First-principles data

tetragonal Ti-V compound TiV3 in P4/nmm by r²SCAN => formation energy from the elements 0.04 eV/atom
tetragonal Mn-Co-Fe-Al compound MnCoFe2Al8 in P4/mmm, (1,1) superlattice by PBEsol => ρ_calc 4.840 g/cm3, ⟨dNN⟩ 2.479 Å, length of lattice vector a 2.994 Å, c 16.90 Å, average distance between Mn and its 8 nearest neighbours 2.489 Å, average distance between Co and its 8 nearest neighbours 2.482 Å
tetragonal Ti-Au compound TiAu2 in I4/mmm by r²SCAN => D(E) averaged from about 0.4 eV below to about 0.4 eV above EF 0.512 states/eV per atom, spin polarisation of the electronic states near the Fermi level 43.23 %, largest local spin magnetic moment μ_spin 0.451 Bohr magnetons
monoclinic Ni-Pt-Au-Ag compound NiPtAu2Ag4 in Pc, (2,2) superlattice by EAM (force field) => polycrystalline shear modulus in the Voigt-Reuss-Hill approximation 38.42 GPa, VRH Young's modulus 104.8 GPa, Hill-averaged Poisson ratio 0.364, speed of sound (longitudinal, polycrystalline) 3.570 km s⁻¹, polycrystalline shear wave velocity 1.652 km s⁻¹, elastic-constant Debye temperature TD 220.2 K
HfGe in Pnma by HSE06 => theoretical E_gap 0.00 eV [measured: band gap 0 eV (metallic, no gap)]
scheelite-type GeO4Zr by HSE06 => absorption edge at α = 10 μm⁻¹ 6.124 eV, spectral reflectance at 589 nm 11.67 %, index of refraction n for 589 nm light 2.038, optical extinction coefficient at a wavelength of 589 nm 0.000, index of refraction n for 193 nm light 2.561, optical extinction coefficient at a wavelength of 193 nm 0.366
tetragonal CaRhSi (calcium rhodium silicide) in P4/nmm by HSE06 => D(E) averaged from about 0.4 eV below to about 0.4 eV above EF 0.370 states/eV per atom
HgCdSTe in R3m by vdW-DF3-opt2 => V/N 30.6 Å^3/atom
Ti4CrWAl2Ga2 in Pm, 4 + 4 superlattice by r²SCAN (remark: doubtful: differences from other cells or methods may come from unequal k-meshes, smearings or other settings) => net magnetic moment μ 0.29 Bohr magnetons per atom
tetragonal BaCrNiAs2 (barium chromium nickel arsenide) in I-4m2 by PBEsol => V/N 19.9 Å^3/atom
W4RuRhAg2 in Pmma, 2 + 2 superlattice by PET-MAD-S 1.6 (machine-learned potential) => formation energy from the elements 0.51 eV/atom
orthorhombic Pd3Ag2Sb (palladium silver antimonide) in Cmmm by PET-MAD-S 1.6 (machine-learned potential) => formation energy from the elements -0.24 eV/atom
ZnCdTi2O6 in R3, 1 + 1 superlattice by MACE-MPA-0+D3(BJ) (machine-learned potential) => bulk modulus B0 162 GPa
In2AlGaSe6 in R3m, 1 + 1 superlattice by r²SCAN => electron band mass 0.16 m_e
monoclinic La-Ni-In-Pb compound La2Ni4InPb in P2/m, (2,2) superlattice by PBEsol => formation energy from the elements -0.40 eV/atom
HSe2V, two-dimensional structure, 2L, θ = 180°, Se atop Se by LDA => electron affinity 4.58 eV
trigonal BCNi4 in P-3m1, (2,2) superlattice by PBEsol => V/N 9.0 Å^3/atom
monoclinic Sr2FeCuO4 (strontium iron copper oxide) in C2/m, (2,2) superlattice by MACE-MPA-0 (machine-learned potential) (remark: not the ground state; doubtful: it relaxed to a cell whose proportions differ from the given one's by over 8%) => polycrystalline shear modulus in the Voigt-Reuss-Hill approximation 37.82 GPa, VRH Young's modulus 98.78 GPa, Hill-averaged Poisson ratio 0.306, speed of sound (longitudinal, polycrystalline) 5.239 km s⁻¹, polycrystalline shear wave velocity 2.771 km s⁻¹, elastic-constant Debye temperature TD 373.0 K
trigonal Cu4LaLi2P4Y in P-3m1, (1,1) superlattice by PBEsol => V/N 15.0 Å^3/atom
monoclinic Rb4CuAgP2 (rubidium copper silver phosphide) in C2/m, (1,1) superlattice by r²SCAN => directionally averaged hole effective mass (harmonic mean) 1.875 m_e
B2 MoW in Pm-3m, 1 + 1 superlattice by HSE06 => V/N 15.6 Å^3/atom
rhombohedral ordered Cd0.5Hg0.5Se0.5S0.5 in R-3m, (4,4) superlattice by PBEsol (remark: doubtful: the k-mesh, or the interpolation on it, may be too coarse) => D(E) averaged from about 0.4 eV below to about 0.4 eV above EF 0.344 states/eV per atom
tetragonal PdNiSi (palladium nickel silicide) in P4/nmm by r²SCAN => formation energy from the elements -0.65 eV/atom
Sc4SbAsS2 in R-3m, 2 + 2 superlattice by rMS-RPBEl (remark: doubtful: it includes the strain energy of another functional's geometry) => formation energy from the elements -1.49 eV/atom
CsAuSe in Cmcm by PBEsol => directionally averaged hole effective mass (harmonic mean) 0.769 m_e
Bi2Po2S, two-dimensional structure, 2L, parallel, top-layer Po over bottom-layer S by rev-vdW-DF2 => E_vac − E_VBM 4.99 eV
rhombohedral RbEuO2 (rubidium europium oxide) in R-3m by PBEsol+SOC => theoretical E_gap 0.00 eV
beta-OPb in Pbcm by GW (G₀W₀@r2SCAN) => theoretical E_gap 2.62 eV [measured: band gap 2.7 eV (β-OPb massicot, orthorhombic)]
tetragonal Hf-Ti-Fe-Ir compound Hf2Ti2Fe3Ir in P4mm, (2,2) superlattice by PBEsol => spin polarisation of the electronic states near the Fermi level 22.08 %, largest local spin magnetic moment μ_spin 0.548 Bohr magnetons, magnetocrystalline anisotropy energy (positive for an easy axis) -0.002 meV per atom, K_MCA (> 0 for an easy axis) -0.024 MJ/m³, orbital contribution to the magnetic moment of the most magnetic element 0.007 Bohr magnetons, polycrystalline shear modulus in the Voigt-Reuss-Hill approximation 69.09 GPa
monoclinic AgAsGa3PSe2 in Pm, (2,2) superlattice by HSE06 => theoretical E_gap 1.28 eV
triclinic ordered MgSnSb0.5P0.5As in P1, (2,2) superlattice by HSE06 => V/N 28.4 Å^3/atom
orthorhombic TiB (titanium boride) in Pnma by PBEsol => V/N 10.4 Å^3/atom [measured: volume 10.67 Å³/atom (diffraction)]